Within PET-OMAD-S (machine-learned potential), Sr4Au3Sb (I4/mmm) (-2% biaxial strain in the (001) plane) is found to have a mean atomic volume of 27.2 Å³/atom.
C₈H₂₀AsLiO₄ (C2/c) (external pressure of 3 GPa) was studied in r2SCAN+rVV10, where its highest spin moment of any atom equals 0.759 Bohr magnetons.
Within EAM (force field), FePtPd₂ (P3m1) is found to have an isotropic shear modulus μ (Hill approximation) of 54.61 GPa, a Young's modulus E in the Hill approximation of 150.4 GPa, a c11 of 313.1 GPa, a c12 of 200.4 GPa, a c13 of 141.1 GPa and a c33 of 270.8 GPa.
Bi₃Sb₂Te₂ (C2/m) was studied in r²SCAN, where its ΔH_f equals -0.04 eV/atom.
LaGa2 (Fd-3m) was studied in r²SCAN, where its isotropic Poisson ratio (VRH) equals 0.251, its polycrystalline P-wave velocity equals 4.229 km/s, its transverse wave speed c_T in a polycrystalline solid equals 2.438 km/s and its elastic Debye temperature θ_D equals 289.2 K.
L12 Pd₃Sn (Pm-3m) was studied in r²SCAN, where its lattice parameter a equals 4.008 Å, its ρ_calc equals 11.30 g cm⁻³, its average nearest-neighbor distance equals 2.834 Å, its shortest Sn–neighbor distance in the first coordination shell equals 2.834 Å and its longest center-to-vertex distance in the Sn coordination polyhedron equals 2.834 Å. Experimentally, it has a = 3.974 Å (polycrystal, powder XRD).
ScTa₂Ga₄ (I4/mmm) (ε_biax = -1.5% in the (001) plane) was studied in r²SCAN, where its mean atomic volume equals 16.7 Å³/atom.
TaMoSi2C4 (P3m1) (at 2 GPa) was studied in GGA-PBEsol, where its near-Fermi-level density of states (DOS, window half-width ≈ 0.2 eV) equals 0.394 states/eV per atom.
Zr₂GaB (R-3m) was studied in HSE, where its elastic Debye temperature θ_D equals 387.7 K.
Within HSE, RePt₃O₆ (Cmmm) (at the lattice parameters of MnPt₃O₆) is found to have a computed electronic band gap of 0.00 eV.
A15 Nb₃Ir (+2.4% biaxial strain in (111), no Poisson relaxation) was studied in HSE, where its near-Fermi-level density of states (DOS, window half-width ≈ 0.2 eV) equals 0.270 states/eV per atom.
Within EAM (force field), Ni₃CuAl₆ (P3m1) (+1.5% [1-100]/[0001] shear strain) is found to have an energy relative to the unstrained structure of 0.208 meV atom⁻¹ and a τ of 0.280 GPa.
Ga₄Al₂AsSb₅ (C2) was studied in HSE, where its shortest Sb–neighbor distance in the first coordination shell equals 2.631 Å and its longest center-to-vertex distance in the Sb coordination polyhedron equals 2.672 Å.
Within HLE16, Cs₂ThI₆ (Fm-3m) is found to have an average high-frequency dielectric constant of 2.895, a direction-averaged n(0) of 1.702 and an optical birefringence (extraordinary minus ordinary) of 0.000.
Ca₂Ni₆SnC (R-3m) (ε_biax = -2.4% in the (0001) plane) was studied in SevenNet-0 (machine-learned potential), where its mean atomic volume equals 15.3 Å³/atom.
NaLi2AgI4 (Aem2) was studied in r²SCAN, where its conduction-band effective mass equals 0.35 m₀.